| Crystal | Space group | Case | Method | Volume [Å³ per atom] | experiment |
|---|---|---|---|---|---|
| NaTe₂Tl | R3̄m, no. 166 | - | DFT-PBEsol | 30.7 | - |
| NbAu4 | I4/m | -1.6% uniaxial strain along [001] | DFT-PBEsol | 16.9 | - |
| I₆LiRb₂Y | Fm3̄m, no. 225 | - | N12 | 41.8 | - |
| In₂O₃ | P6₃/mmc, no. 194 | under 6 GPa | DFT-r2SCAN | 13.0 | In2O3 (R-3c) at ambient pressure: volume = 12.61 Å³/atom (diffraction) |